First-principles data

lithium magnesium hafnium selenide Li2MgHfSe4 in P2/m, #10 by DFT (r2SCAN) -> volume 20.5 Å³/atom
indium aluminum gallium nitride InAl3Ga2N6 in Cm, #8 by DFT (r2SCAN) -> volume 11.5 Å³/atom
intermetallic Ta4Pd in I4/mmm, #139 by DFT (PBEsol) -> volume 17.1 Å³/atom
InTe in C2/m by HSE06+D3(BJ) -> volume 33.0 Å³/atom; vs lab value: InTe (Fm-3m): volume 29.22 Å³/atom (diffraction)
yttrium zirconium fluoride YZrF6 in Fm-3m, #225 by DFT (PBEsol) -> volume 19.4 Å³/atom
Cd2HgZnSe3S in Pmm2, -1.2% biaxial strain in the (001) plane by SCAN+rVV10 -> volume 25.7 Å³/atom
Zn2Sc3InO8 in R-3m by DFT (r2SCAN) -> volume 12.1 Å³/atom
LuRu3B in Pm-3m by DFT (r2SCAN) -> volume 14.3 Å³/atom